Simulation summary

When a (001) film of Cr2TeO6 (~9 Å thick, outermost O replaced by S) is calculated with HSE12s, the net magnetic moment is 0.44 μB per atom.

We ran r²SCAN+rVV10 on a neutral In-on-Ni antisite in NiAu2In (space group P4/mmm) (32-atom cell) and found that its density of states within about 0.4 eV of the Fermi level is 0.456 states/eV per atom.

We ran HSE06+D3(BJ) on Hf5S2Se6Te2 (space group #156) and found that its density of states within about 0.4 eV of the Fermi level is 0.129 states/eV per atom.

We ran GGA-PBEsol on Cs2AgAuCl2Br4 (space group I4/mmm) and found that its elastic constant C13 is 6.25 GPa, its elastic constant C33 is 27.19 GPa, its elastic constant C44 is 3.60 GPa, its Poisson's ratio (Hill average) is 0.323, its longitudinal speed of sound in a polycrystal is 2.290 km/s and its transverse speed of sound in a polycrystal is 1.171 km/s.

When substitutional W on the Ta site (site 4 of 4) in Cr2Ta4C3 (space group #156) (1 in every 16 substituted) is calculated with HSE, the substitution energy is 0.88 eV.

We ran PET-OMAD-S (machine-learned potential) on Al substituting for Mg (13-fold site) in Mg5Pd2Cu (space group Pbam) (1 in 20) and found that its substitution energy is -0.45 eV.

When Pb3S2Se (space group #71) is calculated with GGA-PBEsol, the volume is 26.6 Å³ per atom.

When neutral antisite In on the P sublattice (site 1 of 5) in ordered InP0.625As0.375 (space group #156) (supercell size: 48 atoms) is calculated with r²SCAN (remark: doubtful: the moment doesn't fit the electron count, so bands are partly filled on this k-mesh), the net spin moment of the cell is 1.556 μB and the largest spin moment on one atom is 0.223 μB.

We ran GGA-PBEsol on MgTl2SiTe4 (space group I-42m) and found that its bulk modulus is 27 GPa.

We ran r²SCAN on substitutional Mg on the Al site in AlSBr (space group #12) (1 in every 12 substituted) (remark: doubtful: it includes the strain energy of another functional's geometry) and found that its substitution energy is 1.08 eV.

We ran r²SCAN+SOC on Cu substituting for Au in La3Au2Ag3 (space group P31m) (1 in 6) (remark: doubtful: it includes the strain energy of another functional's geometry) and found that its substitution energy is 1.45 eV.

When substitutional K on the Ba site in CuBaGe3 (space group #107) (1 in every 5 substituted) is calculated with GGA-PBEsol, the density of states within about 0.4 eV of the Fermi level is 0.269 states/eV per atom.

We ran r²SCAN+SOC on a (10-10)-oriented surface of Zr6GeBi2 (space group #189) (t_film = 19.8 Å) (remark: doubtful: it includes the strain energy of another functional's geometry) and found that its surface energy is 1.30 J/m².

When substitutional N on the O site in BiLa3O (space group #166) (1 in every 9 substituted) is calculated with MS0 (remark: doubtful: it includes the strain energy of another functional's geometry), the substitution energy is 2.66 eV.

We ran PET-OMat-S (machine-learned potential) on a neutral Cu vacancy in Ir3Cu (space group C2/m) (36-atom cell, Ir-rich) and found that its formation energy is 1.54 eV.

We ran rVV10 on Pt2ZrS2Se4 (space group #8) and found that its calculated band gap is 0.38 eV.

When τ-AlMn is calculated with r²SCAN+rVV10, the density of states within about 0.4 eV of the Fermi level is 0.515 states/eV per atom, the spin polarisation near the Fermi level is -41.41 % and the largest spin moment on one atom is 2.825 μB. In the lab, AlMn (τ, P4/mmm) shows an ordered moment of 1.94 μB (for Mn).

We ran GGA-PBEsol on a (100)-oriented surface of InMg6Ba2 (space group #12) (t_film = 21.2 Å) and found that its work function is 2.72 eV.

We ran PET-OMat-S (machine-learned potential) on a (010)-oriented surface of Ga2NiSc (space group #63) (t_film = 14.2 Å) and found that its surface energy is 1.13 J/m².

We ran MACE-MPA-0 (machine-learned potential) on Pd2NiAu (space group R-3m) (remark: without LO-TO splitting) and found that its highest zone-center phonon frequency is 237 cm⁻¹.

When AgKCsSb (space group #40) is calculated with HISS, the calculated band gap is 1.94 eV.

When Tl2AlGaSe4 (space group I-42m) is calculated with HSE (remark: doubtful: the cell and its end members may not have kept one structure), the energy of mixing from TlGaSe2 and TlAlSe2 in the I4/mcm structure is 1.162 meV/atom.

We ran r²SCAN on CaYNi4Si4 (space group Cmmm) and found that its lattice constant a is 5.591 Å, its lattice constant b is 5.613 Å and its lattice constant c is 9.539 Å.

When SnIrY (space group #62) is calculated with r²SCAN, the lattice constant a is 6.987 Å, the lattice constant b is 4.555 Å, the lattice constant c is 7.993 Å, the density is 10.44 g/cm³, the mean distance to the nearest neighbour is 2.762 Å and the shortest distance between two atoms is 2.688 Å. Experiment gives SnIrY (Pnma) a = 6.936, b = 4.516, c = 7.968 Å (Guinier powder X-ray diffraction, on the paper's own axes).

We ran SevenNet-0 (machine-learned potential) on Se substituting for N (site 1 of 2) in γ-Nb4N3 (space group I4/mmm) (1 in 15) and found that its substitution energy is 2.69 eV.

When Cu substituting for Mg in Rb2MgZn2Se4 (space group C2/m) (1 in 4) is calculated with PBEsol+D3 (remark: doubtful: it includes the strain energy of another functional's geometry), the substitution energy is 3.32 eV.

When ZnCd2Se3 (space group #156) is calculated with HISS, the calculated widest gap near the Fermi level is 2.027 eV and the calculated gap between filled and empty levels is 2.027 eV. Experiment gives ZnCd2Se3 (alloy, P63mc) a band gap of 1.99 eV (295 K, photoluminescence).

When CuRh3Mg4 (space group #139) is calculated with GGA-PBEsol, the bulk modulus is 114 GPa.

We ran GGA-PBEsol on Lu2BaO4 (space group #141) and found that its calculated widest gap near the Fermi level is 2.790 eV and its calculated gap between filled and empty levels is 2.790 eV.

We ran GGA-PBEsol on a (001)-oriented surface of Bi2CaO4 (space group #12) (t_film = 12.2 Å) and found that its surface energy is 0.25 J/m².

We ran SCAN0 on CdI2-type SnSe2 and found that its calculated widest gap near the Fermi level is 2.096 eV and its calculated gap between filled and empty levels is 2.096 eV. Experimentally, it has a band gap of 1.0 eV.

We ran r²SCAN on a (110)-oriented surface of RhNb4Ta3 (space group #123) (t_film = 4.6 Å) (remark: doubtful) and found that its density of states within about 0.2 eV of the Fermi level is 1.307 states/eV per atom.